formula, space group, system, method, remark, result, measured
FeNiGe₂O₆, "R3̄, rhombohedral", -, GGA-PBE, not the ground state; doubtful, c-axis length 15.27 Å, -
Sr₃PCl₃, "Pm3̄m, cubic", -, GGA-PBE, -, effective mass of electrons 0.43 m0, -
β-NiAl, -, -, DFT-LDA, -, mean atomic volume 11.4 A^3/atom, volume = 11.96 Å³/atom (diffraction)
ordered ZnS₀.₇₅Se₀.₂₅, "P3m1, trigonal", -, Stillinger-Weber (force field), -, c44 26.62 GPa; isotropic Poisson ratio (VRH) 0.348; longitudinal sound speed in the polycrystalline material 5.262 km s⁻¹; S-wave velocity of the polycrystalline material 2.543 km s⁻¹; Debye temperature from elastic constants 310.5 K, -
Pb₃ZrTi₂O₉, "Cmmm, orthorhombic", P = 3 GPa, MACE-MPA-0 (machine-learned potential), -, mean atomic volume 13.2 A^3/atom, -
LuTaO₄, "P4̄m2, tetragonal", -, r²SCAN, doubtful: it includes the strain energy of another functional's geometry, formation energy from the elements -3.44 eV atom⁻¹, -
GaSb, -, -, DFT-LDA, without LO-TO splitting, maximum zone-center phonon frequency (no LO-TO splitting) 226 1/cm, "highest zone-centre phonon = 225.6 cm⁻¹ (zinc blende, Raman scattering)"
antifluorite Rb₂Se, "Fm3̄m, cubic", +1.6% biaxial strain parallel to (110), PET-MAD-S 1.6 (machine-learned potential), -, total energy per atom referenced to zero strain 1.771 meV/atom; mean in-plane stress σ_∥ (positive = tensile) 0.396 GPa, -
SnGeTe4, Cmc21, -, LDA (VWN), -, mean density of states in a window of roughly ±0.4 eV centred on E_F 0.455 states/eV per atom, -
ordered Cd₀.₅Zn₀.₅S₀.₅Se₀.₅, "Cm, monoclinic", -, HSE06@PBE, -, computed E_g (direct) 1.904 eV, "Cd0.5Zn0.5S0.5Se0.5 (wurtzite, P63mc): band gap = 2.43 eV (film, 300 K, optical transmission)"
Li₂MgPb, "Fm3̄m, cubic", same cell size and shape as Li₂CdPb, DFT-LDA, -, c44 47.99 GPa; isotropic Poisson ratio (VRH) 0.245, -
Sn₅ZnO₆, "Pm, monoclinic", -, r2SCAN+D3(BJ), -, mean atomic volume 17.2 A^3/atom, -
CsLuS₂, "R3̄m, rhombohedral", -, DFT-LDA, -, computed E_gap 1.89 eV, -
Sn2Ge2S3Te, -, sheet, HSE06@PBE, doubtful, VBM depth below vacuum 4.69 eV, -
CuZnF₃, "Cmcm, orthorhombic", P = 16 GPa, SevenNet-0 (machine-learned potential), -, mean atomic volume 10.1 A^3/atom, -
t-HfO₂, -, -1.2% uniaxial deformation along [001], DFT-LDA, -, computed E_g (direct) 4.437 eV, "unstrained HfO2 (monoclinic, P21/c): smallest direct gap = 5.61 eV (powder, 300 K, diffuse reflectance)"